Crystal & Space group & System & Theory & Remark & Result & lab value \\
\hline
PdPtTe$_4$ & P2$_1$/c, no. 14 & - & HSE03 & - & calculated band gap 0.00 eV & - \\
WP (tungsten phosphide) & - & slab cut parallel to the (100) plane, about 9 Å thick & r²SCAN & - & work function 5.02 eV & - \\
O$_4$PtRu(100) & Cmmm, no. 65 & 12.9 Å film & GGA-PBE & - & density of states within about 0.2 eV of the Fermi level 0.569 states/eV per atom; spin polarisation near the Fermi level 11.50 %; largest spin moment on one atom 0.707 μB & - \\
V3Ta2NbC6 & P-6 & - & PET-OMAD-S (machine-learned potential) & - & formation energy -0.07 eV per atom & - \\
Bi$_3$SSbSeTe$_4$ & - & ultrathin sheet & LAK & doubtful & ionization potential 5.28 eV & - \\
GaSbTi(100) & Fdd2, no. 43 & 7.9 Å film & DFT-LDA & - & work function 4.23 eV & - \\
CoRuSi$_2$V$_2$ & Pmn2$_1$, no. 31 & - & BLYP & - & calculated band gap 0.00 eV & - \\
ordered SnS$_{1.5}$Se$_{0.5}$ & P3m1, no. 156 & - & r2SCAN+D3(BJ) & - & lattice constant a 3.700 Å; lattice constant c 12.05 Å & - \\
ordered PbS$_{0.5}$Se$_{0.5}$ & P4/nmm, no. 129 & - & r²SCAN & - & volume 28.1 Å³ per atom & - \\
Ag & Fm-3m & (110) surface, 8.5 Å film & rSCAN & doubtful: it includes the strain energy of another functional's geometry & surface energy 1.04 J/m² & Ag (Fm-3m): mean surface energy 1.14 J/m² \\
Ca$_3$Hf$_4$O$_{12}$Sn & Im$\bar{3}$, no. 204 & - & GGA-PBE & doubtful & hole mass (harmonic mean over directions) 4.535 m_e & - \\
orthorhombic NiGe & Pnma & (010) surface, 6.9 Å film & DFT-LDA & - & density of states within about 0.4 eV of the Fermi level 0.501 states/eV per atom & - \\
rutile VO2 & P42/mnm & (001) surface, 4.1 Å film & DFT-LDA & - & surface energy 1.91 J/m² & - \\
RuPt & P-6m2 & - & vdW-DF-cx & - & density of states within about 0.2 eV of the Fermi level 1.410 states/eV per atom; mean Fermi velocity 3.534 10⁵ m/s & - \\
In2Ga3P5 & Imm2 & (100) surface, 8.0 Å film & PBE0@PBE & - & ionization potential 6.09 eV & - \\
alpha-potassium bifluoride & - & - & GGA-PBEsol & - & formation energy -2.33 eV per atom & formation enthalpy -927.7 kJ/mol (298.15 K) \\
MnP-type chromium phosphide(010) & - & 6.0 Å film & GGA-PBE & doubtful & work function 4.49 eV & - \\
rhombohedral perovskite lanthanum gallate & - & O-site F, 16.7% F & revPBE+D3(BJ) & - & calculated widest gap near the Fermi level 2.022 eV; calculated gap between filled and empty levels 0.000 eV & undoped LaGaO3 (Pnma): band gap 4.4 eV \\
MgTe & Cmc21 & Bi substituting for Te, under +1.5% of biaxial strain in the (10-10) plane, 1 in 16 & MS2 & doubtful: it includes the strain energy of another functional's geometry & substitution energy 2.91 eV & - \\
SnGe5 & P3m1 & (11-20) surface, 8.4 Å film, hydrogen-capped & rev-vdW-DF2 & - & electron affinity 3.98 eV & - \\
NiPd(10$\bar{1}$0) & P$\bar{3}$m1, no. 164 & 9.2 Å film & GGA-PBEsol & - & work function 5.15 eV & - \\
ordered NbAs$_{0.25}$P$_{0.75}$ & Cm, no. 8 & - & GGA-PBE & - & density of states within about 0.4 eV of the Fermi level 0.287 states/eV per atom & - \\
EuGe2-type barium disilicide(11$\bar{2}$0) & - & 6.1 Å film & GGA-PBE & - & surface energy 0.54 J/m² & - \\
ordered Hf$_{0.5}$Zr$_{0.5}$O$_2$ & P$\bar{4}$m2, no. 115 & Zr-site Sb, 1 in 4 & GGA-PBE & - & net spin moment of the cell 0.999 μB; largest spin moment on one atom 0.241 μB & - \\